Computed values

According to r2SCAN, Hf₂Ir₂Co₂InSn (space group P4̄m2, no. 115) has a mean atomic volume of 16.7 Å^3/atom.
At the r²SCAN+D4 level, Ba₂GaO₄ (space group I4/mmm, no. 139) shows a mean atomic volume of 15.2 Å^3/atom.
At the PBEsol level, LaCoAs₂ (space group P4/nmm, no. 129) shows a formation energy from the elements of -0.91 eV atom⁻¹.
According to SevenNet-l3i5 (machine-learned potential), scheelite ScVO₄ (+1% (001) biaxial strain, out-of-plane dimension fixed) has a strain energy Es of 2.757 meV/atom and a ⟨σ∥⟩ (tension positive) of 3.982 GPa.
At the rev-vdW-DF2 level, S (space group P2₁/c, no. 14) (at 1.5 GPa) shows a mean atomic volume of 22.6 Å^3/atom. When S (Fddd) at ambient pressure is measured, the volume is 25.78 Å³/atom (diffraction).
According to LDA, H₂Mn₂O₃ (space group P3̄m1, no. 164) (in the H₂Zn₂O₃ lattice) has a DOS within ~0.2 eV of EF of 0.461 states/eV per atom, a spin polarization near the Fermi level of 50.00 % and a largest single-site spin moment (m_max) of 4.071 μ_B.
According to PBEsol, K₂LiBi (space group Cmcm, no. 63) has a CBM effective mass of 0.10 mₑ.
According to PET-OMAD-S (machine-learned potential), Hf₃TiBi₂As₂ (space group P3m1, no. 156) has a modulus of rigidity (Hill average) of 55.33 GPa, an aggregate Young's modulus Y (VRH) of 141.5 GPa, a C11 of 151.9 GPa, a C12 of 68.73 GPa, a C13 of 90.14 GPa and a C33 of 161.4 GPa.
According to HSE06, alpha-MnMoO4-type CrVO₄ (at 3 GPa) has a largest single-site spin moment (m_max) of 2.814 μ_B. Measurements on CrVO4 (Cmcm) at ambient pressure find an ordered moment of 2.1 μB (for Cr, 4.2 K).
At the r2SCAN level, NaCuH₂S₂ (space group Pm, no. 6) shows an average of the 3 shortest interatomic distances from the Cu site of 2.264 Å.
At the HSE06 level, Ti₂Se₃ (space group R3̄m, no. 166) shows a calculated energy band gap of 0.00 eV.
At the HSEsol level, SrCoPdO6 (space group P-31m) shows a largest single-site spin moment (m_max) of 1.197 μ_B.
According to HSE06, rutile SnO₂ (space group P4₂/mnm, no. 136) (under biaxial strain of -0.75% in the (100) plane) has a calculated energy band gap of 2.99 eV. In the lab, unstrained SnO2 (tetragonal, P42/mnm) shows a band gap of 3.6 eV.
At the LAK level, Lu₂TaNbN₄O₂ (space group Pm, no. 6) (remark: doubtful) shows a hole effective mass mh* harmonically averaged over directions of 1.392 mₑ.
At the HSE06 level, CsNaMgPb (space group Ama2) (+0.75% uniaxial strain along [001]) (remark: doubtful: the average over energy may be far from the value at the Fermi level itself, and can even change the other way) shows a DOS within ~0.2 eV of EF of 0.208 states/eV per atom.
At the rev-vdW-DF2 level, TePCl (space group P3m1, no. 156) shows a hole effective mass mh* harmonically averaged over directions of 0.759 mₑ, a modulus of rigidity (Hill average) of 22.20 GPa, an aggregate Young's modulus Y (VRH) of 55.15 GPa, a C11 of 91.39 GPa and a C12 of 21.55 GPa.